Simulation summary

Q: What does r2SCAN give for body-centered cubic Ba?
A: The net moment is 0.00 μB per atom.

Task: estimate the PBE0 result for RbClF [I4/mmm].
Answer: net moment 0.00 μB per atom

Q: What does r2SCAN give for orthorhombic ZrPtZn [No. 63]?
A: The net moment is 0.00 μB per atom.

Task: estimate the r2SCAN result for tetragonal Ta11Al4 [No. 136].
Answer: net moment 0.00 μB per atom

Q: What does r2SCAN give for tetragonal Zr2Cd3 [No. 139] (remark: the magnetic order is undecided)?
A: The net moment is 0.29 μB per atom.

In experiments on ErMn6Sn6 (P6/mmm), the saturation moment per atom is 0.3 μB (4.2 K, high-field free-powder magnetisation).
Task: estimate the r2SCAN result for hexagonal ErMn6Sn6 [No. 191] (remark: 4f moments left out).
Answer: net moment 0.00 μB per atom

Task: estimate the r²SCAN+U result for triclinic Ni7SnTa16O48 [No. 2] (remark: the magnetic order is undecided).
Answer: net moment 0.03 μB per atom

Task: estimate the r²SCAN+rVV10 result for orthorhombic Pt3SnBi2 [No. 63].
Answer: net moment 0.00 μB per atom

Q: What does r2SCAN give for orthorhombic Na2NiP2 [No. 63]?
A: The net moment is 0.00 μB per atom.

Q: What does HSE06+D3 give for trigonal MoSeS [No. 164]?
A: The net moment is 0.00 μB per atom.

Task: estimate the r2SCAN result for monoclinic Sr6P3N [No. 14].
Answer: net moment 0.00 μB per atom

Task: estimate the r2SCAN result for orthorhombic Ba2PtAu [No. 38].
Answer: net moment 0.00 μB per atom

Task: estimate the PBEsol result for tetragonal DyPd2As2 [No. 139] (remark: 4f moments left out).
Answer: net moment 0.00 μB per atom

Q: What does HSE06 give for monoclinic Bi4Si5CO18 [No. 6]?
A: The net moment is 0.00 μB per atom.

Task: estimate the r2SCAN result for CaCd2P2 [P-3m1].
Answer: net moment 0.00 μB per atom

Q: What does PBEsol give for YAG (Y3Al5O12) [Ia-3d]?
A: The net moment is 0.00 μB per atom.

Q: What does r²SCAN+rVV10 give for cubic Hf2TcIn [No. 225]?
A: The net moment is 0.00 μB per atom.

Task: estimate the PBEsol result for Ruddlesden-Popper Ba2ZrO4 [No. 139].
Answer: net moment 0.00 μB per atom

Q: What does r2SCAN give for MgTaN2 [I41/amd]?
A: The net moment is 0.00 μB per atom.

Q: What does r2SCAN give for monoclinic TmPt3Si2 [No. 12] (remark: 4f moments left out)?
A: The net moment is 0.00 μB per atom.

Task: estimate the r2SCAN result for Pm15ScSe8O48 [P1] (remark: 4f moments left out).
Answer: net moment 0.00 μB per atom

Q: What does optB86b-vdW give for 1T-TiSe2?
A: The net moment is 0.00 μB per atom.

Task: estimate the r²SCAN+rVV10 result for monoclinic As2TeSe6 [No. 12].
Answer: net moment 0.00 μB per atom

Q: What does r²SCAN+rVV10 give for orthorhombic CdGaAsS [No. 29]?
A: The net moment is 0.00 μB per atom.